hexagonal InN, biaxially strained by +3% in the (0001) plane, cell otherwise fixed; GFN1-xTB (tight binding); energy relative to the unstrained cell 15.90 meV/atom; mean in-plane stress, positive in tension 4.562 GPa
Hg1 Pb2 S4 Zn1 (space group Cm, No. 8), constrained to the Cd2HgZnS4 lattice; DFT-PBEsol; mean distance to the nearest neighbour 2.473 Å; mean distance from the Pb site to its first shell of neighbours 2.824 Å
NbSe2, sheet, +2% biaxial strain in its plane; DFT-PBEsol; density of states within about 0.2 eV of the Fermi level 0.947 states/eV per atom
SnSi7 (space group P-43m), -1% biaxial strain in the (001) plane; DFT-PBE; energy relative to the unstrained cell 2.053 meV/atom; mean in-plane stress, positive in tension -1.498 GPa
Ca1 Ir1 O6 Sc1 Sr1 (space group F-43m, No. 216); DFT-PBEsol; density of states within about 0.2 eV of the Fermi level 0.542 states/eV per atom; spin polarisation near the Fermi level -1.86 %
B2 MgAg (space group Pm-3m), at 16 GPa; DFT-PBE; density of states within about 0.2 eV of the Fermi level 0.263 states/eV per atom; mean Fermi velocity 13.12 10⁵ m/s
B2 N1 Sb1 (space group P3m1, No. 156), +1% (0001) biaxial strain; DFT-PBE; volume 12.4 Å³/atom
Na6Cl5I (space group Cmmm), +1% biaxial strain in the (001) plane; DFT-PBEsol (remark: doubtful); hole mass (harmonic mean over directions) 1.276 m_e
Co1 Ge1 Pd3 Si3 (space group Pm, No. 6), biaxially strained by +2% in the (001) plane, cell otherwise fixed; DFT-PBEsol; computed band gap 0.00 eV
SnSi3 (space group C2); SCAN (remark: doubtful: it includes the strain energy of another functional's geometry); formation energy 0.31 eV/atom
Mg2 O3 Zn1 (space group P-3m1, No. 164), -1% (0001) biaxial strain; PET-OMat-S (machine-learned potential); energy relative to the unstrained cell 2.175 meV/atom; mean in-plane stress, positive in tension -3.612 GPa
R8 Ge, -0.75% (11-20) biaxial strain; PET-OMat-S (machine-learned potential); energy relative to the unstrained cell 0.814 meV/atom; mean in-plane stress, positive in tension -0.839 GPa
Au2 B1 C2 Ga1 (space group P-6m2, No. 187); DFT-PBEsol; density of states within about 0.2 eV of the Fermi level 0.268 states/eV per atom
NbW3Se8 (space group Pmm2), +1.2% uniaxial strain along [100]; rev-vdW-DF2; density of states within about 0.4 eV of the Fermi level 0.260 states/eV per atom
I4 Li2 Mg1 (space group P-42m, No. 111); PET-OMAD-S (machine-learned potential); lowest optical phonon at the zone centre (negative if imaginary) 37.25 cm⁻¹
PtNiGeSi (space group Pm), +2.4% biaxial strain in the (001) plane; SCAN; density of states within about 0.2 eV of the Fermi level 0.317 states/eV per atom
Ge2 Hf1 O8 Zr1 (space group I-4, No. 82); DFT-PBE; static dielectric constant 18.5
C3 Nb1 Si3 Sn1 (space group P3m1, No. 156); rev-vdW-DF2; density of states within about 0.2 eV of the Fermi level 0.459 states/eV per atom
Al1 Ir1 Ru1 Ti1 (space group P4mm, No. 99), +2.4% (110) biaxial strain; DFT-PBEsol (remark: without LO-TO splitting); highest zone-center phonon 384 cm-1
S2 Zr1 (space group Fm-3m, No. 225); DFT-PBEsol; mean Fermi velocity 3.202 10⁵ m/s; energy relative to the P42/nmc structure 55.57 meV/atom
Cu2OS (space group R-3m); PET-OMat-S (machine-learned potential); lowest optical phonon at the zone centre (negative if imaginary) -155.8 cm⁻¹
Ag2 As2 Eu1 K1 (space group P-3m1, No. 164); PET-OMat-S (machine-learned potential); volume 26.2 Å³/atom
Pt2 S6 Sn1, 2D form; hybrid DFT (HSE06); electron affinity 4.41 eV
Al1 Ni1 (space group R-3m, No. 166), +0.8% uniaxial deformation along [1-100]; DFT-PBEsol; volume 12.2 Å³/atom [observed: unstrained Al1 Ni1 (Pm-3m): volume 11.96 Å³/atom (diffraction)]
ZnSnO3 (space group C2/m), +2.4% uniaxial strain along [010]; DFT-PBEsol; lattice constant a 12.70 Å; lattice constant b 3.312 Å; lattice constant c 6.046 Å; density 6.257 g/cm³; mean distance to the nearest neighbour 1.961 Å; shortest distance from O to its first shell of neighbours 1.919 Å
Cu2 Mg1 S2 Se1 (space group P3m1, No. 156); PET-OMAD-S (machine-learned potential) (remark: without LO-TO splitting); highest zone-center phonon 346 cm-1
Pb5 S2 Se3 (space group C2/m, No. 12); DFT (r2SCAN); formation energy -0.68 eV/atom
K5SeCl3 (space group P-62m); hybrid DFT (HSE06); computed smallest direct gap 1.590 eV
Se1 Te7 Zr4 (space group P3m1, No. 156); rVV10; volume 31.1 Å³/atom
Ir2 Ni1 Si4 Ti1 (space group Pm, No. 6); revTPSS; density of states within about 0.2 eV of the Fermi level 0.551 states/eV per atom
O4 Ti1 Zr1 (space group C2/m, No. 12), +1.6% uniaxial deformation along [010]; DFT-PBEsol; computed band gap 3.30 eV [observed: unstrained O4 Ti1 Zr1 (alloy, Pbcn): band gap 3.65 eV (diffuse reflectance at room temperature)]
Ba3 O9 Sn1 Ti2 (space group Cmmm, No. 65), under +1.12% shear between [010] and [100]; DFT (r2SCAN) (remark: doubtful); hole mass (harmonic mean over directions) 1.250 m_e